Computed values

formula, space group, system, functional, result, measured
Bi1 Sb1 Yb1, Amm2, "Si(Sb) (next to 4 Bi, 2 Sb and 6 Yb), 1/12 substitution", GGA-PBE, a 4.486 angstrom; b 4.574 angstrom; unit cell dimension c 16.72 angstrom; mean dopant-site bond length (CN = 12) 3.442 angstrom; volume change per atom -0.945 %, -
CsBrF4, C2/m, -, GGA-PBEsol, a 8.891 angstrom; b 12.21 angstrom; unit cell dimension c 5.574 angstrom, -
Li2 O5 Si2, Ccc2, -, DFT-LDA, a 5.748 angstrom; b 14.55 angstrom; unit cell dimension c 4.736 angstrom, "a = 5.8, b = 14.66, c = 4.806 Å (Weissenberg and precession X-ray photographs, on the paper's own axes)"
Cd1 Cl1 H1 O1, P6_3mc, "P(O), 1/8 substitution", r²SCAN, a 3.717 angstrom; unit cell dimension c 10.74 angstrom; average distance from the dopant atom to the nearest neighboring atom 1.396 angstrom; volume change per atom 6.255 %, -